SrHfV₂O₈ in P3̄m1 by r²SCAN (remark: doubtful) => harmonic mean of the directional hole effective masses 2.124 m_0
ZrVAl₂ in P4/mmm by GGA-PBEsol => mean atomic volume 16.3 Å^3/atom
HfSnTe₄ in C2/m by SevenNet-l3i5 (machine-learned potential) (remark: doubtful: it includes the strain energy of another functional's geometry) => ΔEf -0.47 eV/atom
Al3BN2P2 in P-4m2 by GGA-PBEsol => ΔEf -0.79 eV/atom
LaYSc2Ge2O10 in C2 by r²SCAN => density 4.944 g cm⁻³, average nearest-neighbor distance 1.867 Å, unit-cell edge length a 6.807 Å, unit cell dimension b 9.178 Å, lattice constant c 7.236 Å, interaxial angle β in the conventional cell 112.2 deg
LiVO₂ in R3̄m by vdW-DF-C09 => density of states within about 0.2 eV of the Fermi energy 0.532 states/eV per atom, average vF 2.846 10⁵ m/s
D022 HfAl₃ by HISS => calculated energy band gap 0.00 eV
LiRuAs in P6̄2m by MACE-MPA-0 (machine-learned potential) => lowest zone-centre optic mode frequency (negative when imaginary) 102.6 cm⁻¹
ZnN₆ in P2₁/c, under uniaxial strain of +1.5% in the [010] direction by rVV10 (remark: without LO-TO splitting) => highest Γ-point phonon frequency 2175 cm⁻¹
EuMn₂P₂ in P3̄m1 by SOGGA => magnetic moment per atom 2.06 μ_B/atom
InGa₆As₇ in R3m by r²SCAN => mean atomic volume 23.5 Å^3/atom
MgHg₃S₄ in P4̄3m by DFT-LDA => bulk modulus B0 65 GPa
elpasolite (NaK₂AlF₆) by HSE => mean atomic volume 13.6 Å^3/atom; vs experiment: volume = 13.36 Å³/atom (diffraction)
CdHg₂BeS₄ in Cm by GGA-PBEsol => ΔEf -0.48 eV/atom
ZrCo₅ in F4̄3m by r²SCAN => density of states within about 0.4 eV of the Fermi energy 1.030 states/eV per atom, degree of spin polarisation around EF -61.52 %, maximum local spin moment 1.886 μB
Zn2SiO4-III in Pnma, +3% shear strain between [001] and [010] by HSE => calculated energy band gap 4.65 eV; vs experiment: unstrained Zn2SiO4 (willemite, R-3): band gap = 5.4 eV
Cu₂OSe in I4̄2d by GGA-PBEsol => ΔEf -0.26 eV/atom
Ca₂Ti₂SnSiO₁₀ in C2 by GGA-PBEsol => ΔEf -2.81 eV/atom
Ba₂Ga₃Si in P6̄m2 by GGA-PBEsol => density of states within about 0.2 eV of the Fermi energy 0.683 states/eV per atom, Hill shear modulus 32.12 GPa, Hill-averaged Young's modulus 78.21 GPa, single-crystal elastic constant C11 94.51 GPa, single-crystal elastic constant C12 32.98 GPa, single-crystal elastic constant C13 21.63 GPa
Ba2NI in P63/mmc, at 0.5 GPa by HSE => calculated lowest direct band-gap energy E_dir 2.075 eV
Ba₂AgAs in R3̄m, in the Ba₂AgP lattice by HSE => calculated lowest direct band-gap energy E_dir 1.123 eV
BaGa₄Si₃ in P4/mmm by PET-OMat-S (machine-learned potential) => single-crystal elastic constant C44 28.28 GPa, VRH Poisson's ratio 0.304, polycrystalline longitudinal sound velocity 4.132 km s⁻¹, transverse sound velocity vt of the polycrystalline aggregate 2.193 km s⁻¹, θD from the mean sound velocity 264.6 K
MgCuZn in Imma by HSE => ΔEf -0.19 eV/atom
InGa₃SbAs₃ in Pm by HISS => mean atomic volume 25.2 Å^3/atom
HfIr₂Ga in I4/mmm, -0.8% biaxial strain parallel to (001) by PET-OMat-S (machine-learned potential) => mean atomic volume 15.8 Å^3/atom
Y₂CuSn in P4/mmm, in the Y₂AgSn lattice by GGA-PBEsol => calculated energy band gap 0.00 eV
Al₄SnSb in P4/mmm by revTPSS => mean atomic volume 22.6 Å^3/atom
Ba2LaAu in P4/mmm by HSE (remark: without LO-TO splitting) => highest Γ-point phonon frequency 86 cm⁻¹
AlIn₂BNP₃ in Cm by r²SCAN => average Al nearest-neighbor distance 1.899 Å, average In nearest-neighbor distance 2.394 Å
ZrTi₃B₄ in Pmm2 by GAM => density of states within about 0.2 eV of the Fermi energy 0.679 states/eV per atom
LiHSe in Ama2 by DFT-LDA => mean atomic volume 16.5 Å^3/atom
TiNbMo in Imma by optB86b-vdW (remark: doubtful: it includes the strain energy of another functional's geometry) => ΔEf 0.09 eV/atom